Task: estimate the DFT-r2SCAN result for BaNi3Se4 (Pc).
Answer: mean atomic volume 21.3 Å3/atom

Task: estimate the DFT-r2SCAN result for WOs intermetallic (P-6m2).
Answer: mean atomic volume 14.9 Å3/atom

Q: What does DFT-r2SCAN give for the lithium indium germanide LiInGe2 (P63/mmc)?
A: The mean atomic volume is 22.2 Å3/atom.

Task: estimate the DFT-r2SCAN result for RuAl2Sn4 intermetallic (I4/mmm).
Answer: mean atomic volume 22.3 Å3/atom

Q: What does r2SCAN+rVV10 give for Ag2Zn3SiAs4 (P-3m1)?
A: The mean atomic volume is 19.8 Å3/atom.

Q: What does SCAN give for K3BAs2 (P42/mnm)?
A: The mean atomic volume is 33.7 Å3/atom.

Q: What does r2SCAN+rVV10 give for the tin sulfide Sn3S5 (Pm)?
A: The mean atomic volume is 23.6 Å3/atom.

Q: What does DFT-r2SCAN give for Ta4Nb2Fe7H3 (R32)?
A: The mean atomic volume is 12.4 Å3/atom.

Q: What does DFT-r2SCAN give for the potassium cobalt telluride KCo2Te2 (Cmmm)?
A: The mean atomic volume is 25.3 Å3/atom.

Task: estimate the DFT-r2SCAN result for the zinc nitride Zn5N3 (P-3m1).
Answer: mean atomic volume 13.2 Å3/atom

Q: What does r2SCAN+rVV10 give for the zirconium platinum antimonide Zr2PtSb3 (P-4m2)?
A: The mean atomic volume is 22.2 Å3/atom.

Q: What does r2SCAN+rVV10 give for SbB2CO6 (P1)?
A: The mean atomic volume is 12.2 Å3/atom.

Q: What does DFT-r2SCAN give for the manganese aluminum silicide MnAlSi2 (Cmc21)?
A: The mean atomic volume is 13.1 Å3/atom.

Task: estimate the DFT-r2SCAN result for indium metal (P6/mmm) (spin-restricted).
Answer: mean atomic volume 27.1 Å3/atom
In experiments on In (I4/mmm), the volume is 26.02 Å³/atom (diffraction).

Q: What does r2SCAN+rVV10 give for TiSeF8 (P21/c)?
A: The mean atomic volume is 14.5 Å3/atom.

Task: estimate the DFT-r2SCAN result for ScGa4N5 (R3m).
Answer: mean atomic volume 11.6 Å3/atom

Q: What does DFT-r2SCAN give for alpha-phosphorus(V) nitride (C2/c)?
A: The mean atomic volume is 12.3 Å3/atom.
In experiments on P3N5 (Imm2), the volume is 9.25 Å³/atom (diffraction).

Q: What does DFT-r2SCAN give for the yttrium germanide Y4Ge (P-1)?
A: The mean atomic volume is 29.0 Å3/atom.

Q: What does DFT-r2SCAN give for the indium boride InB (P-3m1)?
A: The mean atomic volume is 17.5 Å3/atom.

Q: What does DFT-r2SCAN give for BaCu3PSe5 (P-1)?
A: The mean atomic volume is 24.2 Å3/atom.

Task: estimate the DFT-r2SCAN result for the strontium lanthanum copper nitride SrLaCuN2 (Cmce).
Answer: mean atomic volume 17.9 Å3/atom

Q: What does r2SCAN+rVV10 give for the silver copper platinum sulfide AgCuPtS2 (P2)?
A: The mean atomic volume is 17.4 Å3/atom.

Q: What does DFT-r2SCAN give for La2Ge3N4 (P-421m)?
A: The mean atomic volume is 16.6 Å3/atom.

Task: estimate the DFT-r2SCAN result for the calcium magnesium iron telluride CaMgFeTe3 (P21/m).
Answer: mean atomic volume 30.8 Å3/atom

Q: What does r2SCAN+rVV10 give for Cu4SnO4 (Immm)?
A: The mean atomic volume is 12.9 Å3/atom.

Task: estimate the DFT-r2SCAN result for the zirconium chromium silicide Zr2Cr3Si5 (P4/mnc).
Answer: mean atomic volume 14.5 Å3/atom

Task: estimate the DFT-r2SCAN result for the barium tantalum technetium oxide Ba3Ta4TcO15 (P4/mbm).
Answer: mean atomic volume 13.7 Å3/atom

Q: What does DFT-r2SCAN give for YPdPt4Al2 intermetallic (I4/mmm)?
A: The mean atomic volume is 15.8 Å3/atom.

Q: What does r2SCAN+rVV10 give for the cobalt rhodium zirconium telluride CoRhZrTe6 (C2/m)?
A: The mean atomic volume is 25.9 Å3/atom.

Task: estimate the DFT-r2SCAN result for Cr4Ga17Ge4 (I4/m).
Answer: mean atomic volume 17.3 Å3/atom

Task: estimate the r2SCAN+U+rVV10 result for Fe9(OH)27·5H2O (P1).
Answer: mean atomic volume 8.3 Å3/atom

Q: What does r2SCANh give for NaTlRhMo2O3(PO4)3 (P21/m)?
A: The mean atomic volume is 13.0 Å3/atom.